Simulation summary

Calculations on Hf3NbTi2N6 (#12) with DFT-PBEsol yield a volume of 11 Å³ per atom. With GFN1-xTB (tight binding), we obtain for WMoSe4 (#59) (+0.5% biaxial strain in the (010) plane) (remark: doubtful) a mean electron mass of 0.87 electron masses. With DFT-PBEsol, we obtain for a freestanding sheet of SrSn3O4 a theoretical band gap of 1.7 eV. Calculations on La2ScAlO6 (#123) (at 3 GPa) with hybrid DFT (HSE06) yield a theoretical band gap of 4.4 eV. Experiment gives Sn3N4 (Fd-3m) a band gap of 1.6 eV (powder, soft X-ray absorption and emission spectroscopy). With HSE03, we obtain for beta-Sn3N4 (#176) a theoretical band gap of 1.2 eV. Calculations on 3C-GaP (+1.6% biaxial strain in the (001) plane) with MACE-MPA-0 (machine-learned potential) yield a lowest optical phonon at the zone centre (negative if imaginary) of 320.7 cm⁻¹. Calculations on Ag3In4 (Amm2) with DFT (r2SCAN) yield an energy of formation of 0.0 eV per atom. Calculations on SnPb2SeTe2 (#164) (+2.4% uniaxial strain along [11-20]) with PBE0 yield a theoretical band gap of 0.9 eV. With hybrid DFT (HSE06), we obtain for LiGaSSe (#156) (on the lattice of InGaSSe) a theoretical band gap of 0.0 eV. Calculations on Sn3SiGe5C9 (#157) (+1% biaxial strain in the (0001) plane) with DFT-PBEsol yield a strain normal to the (0001) plane of -0.295 %. With DFT-PBEsol, we obtain for W4ZrN5 (I4/m) (at 3 GPa) a volume of 10 Å³ per atom. Calculations on Mo2PtAg (#25) with DFT-PBE yield a lattice constant a of 2.745 Å, a lattice constant b of 4.559 Å, a lattice constant c of 5.055 Å, a density of 12.99 g/cm³, a mean distance to the nearest neighbour of 2.745 Å and a shortest distance from Pt to its first shell of neighbours of 2.745 Å. As measured, unstrained YCo5 (P6/mmm) has an ordered moment of 1.48 μB (for Co, 290 K, neutron powder diffraction). With DFT (r2SCAN), we obtain for CaCu5-type YCo5 (+2.25% biaxial strain in the (0001) plane) a density of states within about 0.2 eV of the Fermi level of 1.190 states/eV per atom, a spin polarisation near the Fermi level of -76.48 % and a largest spin moment on one atom of 1.901 μB. With MACE-MPA-0 (machine-learned potential), we obtain for Bi2MgSnO6 (#123) a lowest optical phonon at the zone centre (negative if imaginary) of -227.8 cm⁻¹. With DFT-PBEsol, we obtain for Pd2Pt2GeSi3 (#6) (on the lattice of Ni2Pt2GeSi3) a density of states within about 0.2 eV of the Fermi level of 0.223 states/eV per atom. Measurements on YPd2Si2 (I4/mmm) find a band gap of 0 eV (a metal, no gap). With vdW-DF-cx, we obtain for YPd2Si2 (I4/mmm) a theoretical band gap of 0.0 eV. With DFT-PBE, we obtain for a freestanding sheet of SbVSe4 (remark: not the ground state) a height between the outermost atoms of 3.107 Å, a lattice constant a of 3.620 Å, a lattice constant b of 6.684 Å and a mean distance from the V site to its 6 nearest neighbours of 2.542 Å. Calculations on a freestanding sheet of GeSb2Te4 with DFT (r2SCAN) yield a theoretical smallest direct gap of 0.622 eV. Calculations on CdHgZnTe3 (#156) (-3.6% biaxial strain in the (0001) plane, other dimensions held) with DFT-PBEsol yield a theoretical smallest direct gap of 0.196 eV. Calculations on Ti2N2O (#36) (-1.5% uniaxial strain along [100]) with vdW-DF yield a volume of 17 Å³ per atom. With DFT (r2SCAN), we obtain for a freestanding sheet of TaMoS4 (+1.5% biaxial strain in its plane) a density of states within about 0.2 eV of the Fermi level of 0.374 states/eV per atom. As measured, unstrained SnO2 (P42/mnm) has a band gap of 3.6 eV (bulk). Calculations on tetragonal rutile SnO2 (+2% biaxial strain in the (001) plane) with DFT (LDA) yield a theoretical smallest direct gap of 0.942 eV. Calculations on CuInS2 (#160) with PET-MAD-S 1.6 (machine-learned potential) yield an energy relative to the I-42d structure of 78.23 meV/atom. With DFT-PBE, we obtain for LiCo3C (#221) (on the lattice of ScCo3C) a density of states within about 0.2 eV of the Fermi level of 1.118 states/eV per atom, a spin polarisation near the Fermi level of -76.55 % and a largest spin moment on one atom of 0.757 μB.